When LaScO3 (P3m1) (at 8 GPa) is calculated with r²SCAN, the volume is 13.1 Å³ per atom. When LaScO3 (Pnma) at ambient pressure is measured, the volume is 13.31 Å³/atom (diffraction).
When Sc2GaAlN4 (Imm2) (+1% uniaxial strain along [010]) is calculated with PBE, the calculated band gap is 0.77 eV.
When Co$_{3}$SeSn$_{2}$Te (R3m) (-4.5% biaxial strain parallel to (10$\bar{1}$0), zero out-of-plane strain) is calculated with PBEsol, the mean distance to the nearest neighbour is 2.355 Å, the shortest distance from Te to its first shell of neighbours is 2.362 Å and the longest distance from Te to its first shell of neighbours is 2.373 Å.
When In$_{3}$P$_{2}$As (P3m1) is calculated with HSE03, the calculated band gap is 0.58 eV.